Formula & Space group & Case & Method & Remark & E_f [eV/atom] & measured \\
\hline
USb2O6 & No. 12 & - & rVV10 & - & -2.27 & - \\
SrNi2Ge & Pmmn & - & DFT-PBEsol & - & -0.44 & - \\
Pt2B & No. 58 & - & MS2 & doubtful: it includes the strain energy of another functional's geometry & -0.15 & - \\
Cu2CrSbTe4 & R-3m & 1 + 1 superlattice & DFT (LDA) & doubtful: it includes the strain energy of another functional's geometry & 0.40 & - \\
ZrTiSe4 & P2/m & - & rev-vdW-DF2 & - & -1.24 & - \\
IrSi2 & No. 12 & - & TM & doubtful: it includes the strain energy of another functional's geometry & -0.55 & - \\
SrCaMg4In2O2 & P4/mmm & 1 + 1 superlattice & MACE-MPA-0 (machine-learned potential) & - & -1.10 & - \\
HfZr2AlN & Cmcm & - & r2SCAN+SOC & doubtful: it includes the strain energy of another functional's geometry & -1.08 & - \\
HfTi2N & Cmc21 & - & DFT-PBEsol & - & -1.04 & - \\
CuPtAl3 & No. 10 & 1/1 SL & DFT-r2SCAN & - & -0.66 & - \\
CoIn2 & No. 140 & - & DFT (LDA) & doubtful: it includes the strain energy of another functional's geometry & -0.07 & - \\
Ti2AlInN & No. 13 & 2/2 SL & PET-OMat-S (machine-learned potential) & - & -0.86 & - \\
Ti2Si & No. 140 & - & r2SCAN+SOC & - & -0.73 & - \\
MgMnSe2 & P4/mmm & 1 + 1 superlattice & rSCAN & not the ground state & -1.16 & - \\
La4GeSi3 & Pmm2 & - & DFT-HSE06 & - & -0.85 & - \\
Pd2Pb2SeS & No. 7 & 2/2 SL & DFT-r2SCAN & - & -0.42 & - \\
Sr4CuAuBi2 & No. 129 & 2/2 SL & PBEsol+D3(BJ) & doubtful: it includes the strain energy of another functional's geometry & -0.68 & - \\
eta-AuSn4 & No. 68 & - & vdW-DF-cx & doubtful: it includes the strain energy of another functional's geometry & -0.09 & AuSn4 (η, Aea2): formation enthalpy = -38.7 kJ/mol (273 K) \\
CrV2C & No. 63 & - & DFT-r2SCAN & - & -0.18 & - \\
W4Cr & R-3m & - & vdW-DF-cx & doubtful: it includes the strain energy of another functional's geometry & 0.06 & - \\
Ag2CuNi & No. 65 & 1/1 SL & DFT (LDA) & doubtful: it includes the strain energy of another functional's geometry & 0.14 & - \\
K6OSeS & P3m1 & 1 + 1 superlattice & AM05 & - & -0.99 & - \\
CoTeS & No. 31 & - & MACE-MPA-0 (machine-learned potential) & - & -0.25 & - \\
TaMoN & P4/nmm & - & DFT-r2SCAN & - & -0.89 & - \\
Y3ZrIr2Rh2 & No. 99 & 2/2 SL & PET-OMAD-S (machine-learned potential) & - & -0.80 & - \\
LaPtGe2 & Cmcm & - & DFT-r2SCAN & - & -1.01 & - \\
Ni2Sn3 & No. 164 & - & LAK & doubtful: it includes the strain energy of another functional's geometry & 0.17 & - \\
Sr2Pt6BC & No. 99 & 1/1 SL & revTPSS & doubtful: it includes the strain energy of another functional's geometry & -0.34 & - \\
chromium phosphide & No. 194 & - & DFT (LDA) & - & -0.63 & CrP (Pnma): formation enthalpy = -124 kJ/mol (give or take 0.044, at 298 K, by chemical transport) \\
Cs2SnGeCl2Br4 & Cm & 2 + 2 superlattice & TM & doubtful: it includes the strain energy of another functional's geometry & -1.40 & - \\
CsRbMgCdSb2 & Pmm2 & 1 + 1 superlattice & DFT-r2SCAN & - & -0.63 & - \\
CeCoSiH & No. 129 & - & DFT-r2SCAN & - & -0.69 & - \\